- C₆Cl₄S₄ in P2₁/c, uniaxially strained by +2.4% along [001]: HSE06+D3(BJ) volume 20.1 Å³/atom
- La₄In₃ in R3̄: PET-MAD-S 1.6 (machine-learned potential) volume 31.4 Å³/atom
- Ir₃Cu₇ in Cm: SevenNet-l3i5 (machine-learned potential) volume 13.0 Å³/atom
- Sc₄Au₃Cu in P4/mmm, +0.75% (001) biaxial strain: MACE-MPA-0 (machine-learned potential) volume 19.3 Å³/atom
- TiSn₃S₆Se₂ in C2, -0.8% (100) biaxial strain: PBEsol volume 22.9 Å³/atom
- LaY₅Bi₆ in C2/m, uniaxially strained by -1.6% along [100]: PET-MAD-S 1.6 (machine-learned potential) volume 32.3 Å³/atom
- Bi2Sb2STe5 in R3m, +1% uniaxial strain along [11-20]: r2SCAN+D3(BJ) volume 32.2 Å³/atom
- CsYHgSe₃ in Cmcm: r2SCAN volume 32.0 Å³/atom; vs expt.: volume = 30.65 Å³/atom (153 K, diffraction)
- Sr₆ZnAl in Pmmm: PBEsol volume 40.0 Å³/atom
- NiSe2 in C2/m, +1.2% biaxial strain in the (001) plane: PBEsol volume 17.4 Å³/atom; vs expt.: unstrained NiSe2 (Pa-3): volume = 17.65 Å³/atom (diffraction)
- MgGeZnSe3 in P3m1: SCAN+rVV10 volume 20.4 Å³/atom
- AsCl₃ in R3̄, at p = 6 GPa: r2SCAN+D3(BJ) volume 21.9 Å³/atom
- Cu₂CdGeTe₄ in I4̄: SevenNet-l3i5 (machine-learned potential) volume 29.6 Å³/atom
- VTaCSe₂ in P3m1: rVV10 volume 16.7 Å³/atom
- SiS₂ in P6₃22: r2SCAN volume 28.1 Å³/atom; vs expt.: SiS2 (I-42d): volume = 21.34 Å³/atom (diffraction)
- Y2ScGaN4 in C2/m: PET-OMat-S+D3(BJ) (machine-learned potential) volume 12.5 Å³/atom
- Cd₂Hg₂STe₃ in P3m1, +0.5% (0001) biaxial strain: HSE06 volume 33.1 Å³/atom
- Au₂Cu in Cmmm: PBEsol volume 15.2 Å³/atom
- BaLaKS₃ in Cmcm: WC (remark: doubtful: the cell's symmetry or starting geometry may have kept it from a lower structure) volume 54.8 Å³/atom
- K₂NiPbO₄ in P2/m: PBEsol volume 13.8 Å³/atom
- CdTiO3 in Pnma: MACE-MPA-0 (machine-learned potential) volume 11.4 Å³/atom; vs expt.: CdTiO3 (Pna21): volume = 11.03 Å³/atom (diffraction)
- Sc₄SbTe₄ in C2/m: HSE06 volume 27.7 Å³/atom
- TaNb₅N₆ in R3: PBEsol volume 12.9 Å³/atom
- Ba2CdZnO2S2 in P3m1: rVV10 volume 23.2 Å³/atom
- Rh2Pd3Pt3 in C222: PBEsol volume 14.4 Å³/atom
- Y₂Zn₁₇ in R3̄m: LDA volume 14.0 Å³/atom; vs expt.: volume = 16.07 Å³/atom (diffraction)
- RuCo₂IrRh₂Al₆ in Pmm2, Pmm2-ordered, unlike-pair fraction 33%: r2SCAN volume 12.6 Å³/atom
- Ge3Sn5 in Fmm2: GFN1-xTB (tight binding) volume 29.5 Å³/atom
- MnNi₆In in P4/mmm: PBEsol volume 11.6 Å³/atom
- Rb3K3Cd6AsP5 in P31m: r2SCAN volume 29.2 Å³/atom
- ScBi₃Ru₂O₉ in C2/m, at p = 20 GPa: SevenNet-0 (machine-learned potential) volume 11.7 Å³/atom
- K₂O in Pnma: MACE-MPA-0 (machine-learned potential) volume 21.8 Å³/atom; vs expt.: K2O (Fm-3m): volume = 22.22 Å³/atom (diffraction)